DFT results

Calculations on MnPtTe<sub>2</sub> (P-3m1) (+1.5% uniaxial deformation along [11-20]) with GGA-PBE yield a magnetic moment of 0.0 Bohr magnetons per atom.
Calculations on Nb<sub>2</sub>TiVSe<sub>8</sub> (C2/m) ((001) biaxial strain, ε = +0.75%) with r²SCAN yield a magnetic moment of 0.2 Bohr magnetons per atom.
With GGA-PBE, we obtain for antiperovskite Fe3RhN (Pm-3m) (+1% biaxial strain in the (001) plane) a magnetic moment of 1.8 Bohr magnetons per atom. Measurements on unstrained Fe3RhN (Pm-3m) find a net moment of 1.66 μB/atom (from the saturation magnetisation).
Calculations on rock salt CrN (Fm-3m) with revPBE (remark: not the ground state) yield a magnetic moment of 1.3 Bohr magnetons per atom.
With PBE+U, we obtain for Mn<sub>2</sub>Co<sub>3</sub>NiO<sub>6</sub> (C2/m) a magnetic moment of 0.2 Bohr magnetons per atom.
Calculations on FePt2Ni9 (P4/mmm) with r²SCAN yield a magnetic moment of 0.9 Bohr magnetons per atom.
With GGA-PBE, we obtain for MgMnO<sub>2</sub> (Cm) (remark: not the ground state) a magnetic moment of 1.2 Bohr magnetons per atom.
Calculations on HfVO4 (P-4m2) with PBEsol+U yield a magnetic moment of 0.2 Bohr magnetons per atom.
Calculations on MnCoVO<sub>4</sub> (C2/m) with PBE+U yield a magnetic moment of 0.3 Bohr magnetons per atom.
With LDA, we obtain for LaNi<sub>4</sub>Cu (P-6m2) (+1.5% uniaxial deformation along [0001]) (remark: doubtful) a magnetic moment of 0.0 Bohr magnetons per atom.
With GGA-PBEsol, we obtain for Fe<sub>2</sub>PtPd (Pmmm) a magnetic moment of 1.6 Bohr magnetons per atom.
With GGA-PBEsol, we obtain for YbMn2Sb2 (P-3m1) (-1% biaxial strain in the (0001) plane) (remark: 4f moments left out) a magnetic moment of 0.0 Bohr magnetons per atom.
With LDA, we obtain for Ti<sub>2</sub>AgCu<sub>3</sub>Al<sub>2</sub> (Pm) a magnetic moment of 0.0 Bohr magnetons per atom.
Calculations on La<sub>4</sub>TlCoO<sub>8</sub> (Cmmm) with r²SCAN yield a magnetic moment of 0.2 Bohr magnetons per atom.
With r2SCAN+rVV10, we obtain for Cr2GeO4F2 (Pnma) (on the lattice of V2GeO4F2) a magnetic moment of 0.7 Bohr magnetons per atom.
Calculations on a two-dimensional crystal of TiBr<sub>3</sub> (isotropic in-plane strain of -0.75%) with GGA-PBEsol yield a magnetic moment of 0.2 Bohr magnetons per atom.
Calculations on NiO (R-3m) (ε<sub>biax</sub> = +3% in the (0001) plane, all other strains zero) with AM05+U yield a magnetic moment of 0.0 Bohr magnetons per atom.
Calculations on Zr2FeNi3 (R-3m) with GGA-PBEsol yield a magnetic moment of 0.2 Bohr magnetons per atom.
With r2SCAN+rVV10, we obtain for Cr<sub>3</sub>RuCN<sub>3</sub> (P3m1) (lattice fixed to that of Mo<sub>3</sub>RuCN<sub>3</sub>) a magnetic moment of 0.6 Bohr magnetons per atom.
With r²SCAN, we obtain for Ni<sub>2</sub>Bi<sub>3</sub>O<sub>7</sub> (Cmc2<sub>1</sub>) a magnetic moment of 0.0 Bohr magnetons per atom.
Calculations on CaRuO<sub>3</sub> (I4/mcm) with GGA-PBEsol yield a magnetic moment of 0.1 Bohr magnetons per atom.
Calculations on Pd2NiCd (Pmm2) with GGA-PBE yield a magnetic moment of 0.1 Bohr magnetons per atom.
Calculations on MoVS<sub>3</sub>Te (P3m1) ((0001) biaxial strain, ε = +2.4%) with LDA yield a magnetic moment of 0.1 Bohr magnetons per atom.
With PBE+U, we obtain for Gd<sub>3</sub>B<sub>2</sub>O<sub>6</sub>F<sub>3</sub> (C2/c) a magnetic moment of 1.5 Bohr magnetons per atom.
With GGA-PBE, we obtain for VSe (Cmcm) ((001) biaxial strain, ε = +3%) a magnetic moment of 0.0 Bohr magnetons per atom.
With GGA-PBE, we obtain for RbCuAlN2 (P-4m2) (-0.5% biaxial strain in the (001) plane) a magnetic moment of 0.1 Bohr magnetons per atom.
Calculations on Pb2FeO3 (Immm) with GGA-PBE yield a magnetic moment of 0.5 Bohr magnetons per atom.
Calculations on Fe<sub>4</sub>Pd (R-3m) with GGA-PBE yield a magnetic moment of 2.2 Bohr magnetons per atom.
With LDA, we obtain for PtNiO<sub>2</sub> (R-3m) (remark: not the ground state; doubtful: the smearing may have much effect on the result) a magnetic moment of 0.1 Bohr magnetons per atom.
Calculations on Ti<sub>2</sub>MnOs (Fm-3m) with GGA-PBE yield a magnetic moment of 0.1 Bohr magnetons per atom.
With LDA, we obtain for MnFeNi6 (P4/mmm) (-2.4% biaxial strain in the (001) plane) a magnetic moment of 1.1 Bohr magnetons per atom.
With PBE+U, we obtain for Zn<sub>2</sub>VP<sub>2</sub>O<sub>9</sub> (I4cm) a magnetic moment of 0.1 Bohr magnetons per atom.